Calculated properties

| formula | space group | system | method | remark | result | measured |
|---|---|---|---|---|---|---|
| Br₂CdCl₂K₂ | C2/m | (001)-plane biaxial strain: -2.25% | LAK | - | theoretical band gap 4.13 eV | - |
| CdCsKO₂ | C2/m | - | HSE06 | without LO-TO splitting | top optical phonon 444 cm⁻¹ | - |
| ZnTe | F-43m | at 6 GPa | DD-r²SCANH | - | theoretical band gap 3.01 eV | ZnTe (zincblende, F-43m) at ambient pressure: band gap 2.28 eV (300 K) |
| GeMgS₄Zn₂ | Pmm2 | - | r2SCAN | - | energy of formation -0.81 eV per atom | - |
| Ga7P2Bi4Sb | R3m | - | r2SCAN | - | theoretical band gap 0.00 eV | - |
| InGaSb2 | P-4m2 | - | HLE17 | - | theoretical band gap 0.00 eV | Ga0.5In0.5Sb (alloy, F-43m): band gap 0.34 eV |
| SrCuSeF | P4/nmm | +2% uniaxial strain along [110] | HSE06 | - | lattice constant a 4.096 Å; lattice constant c 8.837 Å; density 5.583 g/cm³; mean distance to the nearest neighbour 2.510 Å; shortest distance from F to its first shell of neighbours 2.486 Å; longest distance from F to its first shell of neighbours 2.486 Å | unstrained SrCuSeF (P4/nmm): a = 4.063, c = 8.842 Å (diffraction) |
| ordered HgS₀.₄Se₀.₂Te₀.₄ | R3m | - | r²SCAN+D3(BJ)-ATM | - | volume 30.0 Å³ per atom | - |
| MgPd₅ | Cmmm | +2.4% (001) biaxial strain, out-of-plane dimension fixed | r2SCAN | without LO-TO splitting | top optical phonon 234 cm⁻¹ | - |
| β-BW | Cmcm | uniaxial [001] strain of +1%, laterally clamped | r²SCAN+SOC | - | density of states within about 0.2 eV of the Fermi level 0.381 states/eV per atom; mean Fermi velocity 6.632 10⁵ m/s; energy relative to the unstrained cell 1.757 meV/atom; uniaxial stress, positive in tension 5.519 GPa | - |
| Al₄CaO₇ | C2/c | - | LDA | - | energy of formation -3.43 eV per atom | formation enthalpy -3994 kJ/mol (298 K) |
| ordered CuIn₀.₅Ga₀.₅Te₂ | I4̄2m | - | HSE06 | - | theoretical band gap 0.80 eV | CuIn0.5Ga0.5Te2 (alloy, I-42d): band gap 1.27 eV (film, optical absorption) |
| As₄BGaIn₂ | Pmm2 | - | PET-OMAD-S (machine-learned potential) | - | volume 22.7 Å³ per atom | - |
| gamma-N₃Nb₄ | I4/mmm | - | HISS | - | theoretical band gap 0.00 eV | NbN0.75 (alloy): band gap 0 eV (metallic, no gap) |
| trigonal BaSi₂ | - | 2 GPa | r2SCAN | - | change in volume -3.493 % | - |
| BiOSbSr₄ | I4mm | - | PBEsol | - | elastic Debye temperature 233.6 K | - |
| LaMg₄ | I4/m | - | MS1 | - | volume 26.3 Å³ per atom | - |
| C₂Cr | P6/mmm | lattice fixed to that of CrB₂ | MACE-MPA-0 (machine-learned potential) | without LO-TO splitting | top optical phonon 274 cm⁻¹ | - |
| LaY4LiS8 | I-4 | - | r2SCAN | doubtful: the cell and its end members may not have kept one structure | energy of mixing from La5LiS8 and Y5LiS8 in the I-4 structure 12.11 meV/atom | - |
| InN₃Sc₂ | Immm | 5 GPa | GLLB-SC | - | theoretical smallest direct gap 3.269 eV | - |
| ordered Ca₀.₅Sr₀.₅I₀.₅Cl₁.₅ | R3m | - | PBEsol | - | static permittivity 8.2 | - |
| BaS₂ | Immm | - | N12 | - | theoretical band gap 1.16 eV | BaS2 (C2/c): band gap 2.72 eV (nanostructure, diffuse reflectance) |
| CaCu | R-3m | - | vdW-DF2 | - | theoretical band gap 0.00 eV | - |
| In3GaSe3S | Cm | - | HSE06+D3(BJ) | - | energy of formation -0.63 eV per atom | - |